Compound  Symmetry  Method  Result  experiment
Fe-Co-Ru compound Fe6CoRu  R-3m  r2SCAN meta-GGA  magnetic moment on the cobalt atom 1.99 μB; magnetic moment on the ruthenium atom 0.88 μB  -
Cr-Fe-Ni compound Cr3FeNi12  P4/mmm  r2SCAN meta-GGA  magnetic moment on the iron atom 3.20 μB  -
VNi14Ge (vanadium nickel germanide)  P4/mmm  r2SCAN meta-GGA  magnetic moment on the vanadium atom -0.71 μB  -
Y-Fe-Al compound Y2Fe3Al14  P63/mmc  r2SCAN meta-GGA  magnetic moment on the iron atom 0.47 μB  -
TlAuNpTe3 (thallium gold neptunium telluride)  P21/m  r²SCAN+rVV10  magnetic moment on the gold atom -0.04 μB; magnetic moment on the neptunium atom 3.53 μB  -
Co-Pd compound Co5Pd  C2/m  r2SCAN meta-GGA  magnetic moment on the palladium atom 0.28 μB  -
Ti5Co  P63/mmc  r2SCAN meta-GGA  magnetic moment on the cobalt atom 0.39 μB  -
Fe-Ni compound FeNi  I41/amd  r2SCAN meta-GGA  magnetic moment on the iron atom 3.02 μB; magnetic moment on the nickel atom 0.84 μB  Fe0.5Ni0.5 (alloy, Fm-3m): ordered moment = 0.67 μB (for Ni, neutron diffraction and magnetometry); FeNi (alloy, Fm-3m): ordered moment = 2.6 μB (for Fe, neutron diffuse scattering)
Ca3Cu2Ni(PO4)4  P21  r²SCAN+U  magnetic moment on the nickel atom 1.70 μB  -
FeF4  P212121  r²SCAN+U  magnetic moment on the iron atom 3.21 μB  -
BaZnCoF6 (barium zinc cobalt fluoride)  C2/c  r²SCAN+U  magnetic moment on the cobalt atom 2.64 μB  -
CuMnFeO4 (copper manganese iron oxide)  P4122  r²SCAN+U  magnetic moment on the copper atom 0.18 μB; magnetic moment on the manganese atom -2.81 μB; magnetic moment on the iron atom 3.96 μB  -
EuThV2O8 (europium thorium vanadium oxide)  I-4m2  r2SCAN meta-GGA  magnetic moment on the europium atom 6.46 μB  -
Zr-Ru-Cu compound Zr3RuCu2  P4/mmm  r2SCAN meta-GGA  magnetic moment on the copper atom 0.07 μB  -
Tl3UBr2Cl6  C2/m  r²SCAN+rVV10  magnetic moment on the uranium atom 1.11 μB  -
Fe-Ni compound Fe3Ni  Immm  r2SCAN meta-GGA  magnetic moment on the nickel atom 0.97 μB  -
NaCu2SnF8 (sodium copper tin fluoride)  Cmmm  r2SCAN meta-GGA  magnetic moment on the copper atom 0.43 μB  -
Ta2WFe  P4/mmm  r2SCAN meta-GGA  magnetic moment on the tantalum atom -0.23 μB; magnetic moment on the tungsten atom 0.08 μB; magnetic moment on the iron atom 1.84 μB  -
K2PuHfTe4 (potassium plutonium hafnium telluride)  P2/m  r²SCAN+rVV10  magnetic moment on the plutonium atom 5.19 μB; magnetic moment on the hafnium atom 0.31 μB  -
CrBr2Cl  C2/m  r²SCAN+U+rVV10  magnetic moment on the chromium atom 2.80 μB; magnetic moment on the bromine atom -0.05 μB  -
Y-V-Bi compound Y6VBi2  P-62m  r²SCAN+rVV10  magnetic moment on the vanadium atom 2.66 μB  -
Mn5S6 (manganese sulfide)  P-31c  r2SCAN meta-GGA  magnetic moment on the sulfur atom 0.00 μB  -
Rb3GdAs2S8  C2/c  r²SCAN+rVV10  magnetic moment on the gadolinium atom 6.99 μB  -
CaPdUSe3 (calcium palladium uranium selenide)  P21/m  r2SCAN meta-GGA  magnetic moment on the palladium atom -0.04 μB; magnetic moment on the uranium atom 2.23 μB  -